DFT results

crystal, symmetry, measured, functional, remark, volume [Å³/atom]
perovskite zinc metagermanate, "Pnma, #62", -, HSE, -, 9.2
Ag2 Co8 Nb5 Ti1, "P2/m, #10", -, r²SCAN, doubtful, 14.0
full-Heusler Ba₂AuSb, -, -, r²SCAN, -, 35.3
Al2 Ba3 O6, "I4/mmm, #139", -, GGA-PBEsol, -, 14.5
Al2 Cu1 Ni1, "R3m, #160", -, r²SCAN, -, 13.1
Hf1 Se4 Te2 Ti2, "C2/c, #15", -, r2SCAN+D3(BJ), -, 25.0
Fe2 Ni1 Pt1, "R3̄m, #166", -, EAM (force field), -, 12.0
Cu2CoGeO5, C2/m, -, PET-OMat-S (machine-learned potential), -, 12.3
Ge2 Te2 Ti1 Zr1, "P4mm, #99", -, HISS, -, 20.1
Bi2 Br1 I5, "P1, #1", -, HSE06+D3(BJ), -, 39.2
Bi1 Zr1, "P4/nmm, #129", "Bi1 Zr1 (Cmcm): volume 24.80 Å³/atom (293 K, diffraction)", SG4, -, 24.5
In1 Pt2 Sc2, "P4/mbm, #127", -, PET-OMat-S (machine-learned potential), -, 19.4
Ba2 O5 Y2, "C2/m, #12", -, GGA-PBEsol, -, 16.9
Sb2 Sr2 Te1, "I4/mmm, #139", -, SevenNet-l3i5 (machine-learned potential), -, 35.2
Ru1 Ta4, "C2/m, #12", -, GGA-PBEsol, -, 16.6
diiron carbide, "Pbcm, #57", -, GGA-PBEsol, -, 8.7
La4 Se5 Sr1, "I4/mmm, #139", -, r²SCAN, -, 28.8
Hf1 Nb1 Rh6, "P4/mmm, #123", -, PET-OMAD-S (machine-learned potential), -, 14.5
Pd1 V5, "C2/m, #12", -, r²SCAN, -, 13.4
SrSn2O3, Cmcm, -, HSE, -, 18.9
Bi2 O6 Se1, "Ccce, #68", -, GGA-PBEsol, -, 13.8
S1 Si1 U1, "P4/nmm, #129", volume 19.59 Å³/atom (diffraction), GGA-PBEsol, -, 18.0
Bi1 In2 Te1, "Cmcm, #63", -, r2SCAN+D4, -, 32.7
Bi1 Li1 Sr1, "P4/nmm, #129", -, r²SCAN, -, 29.4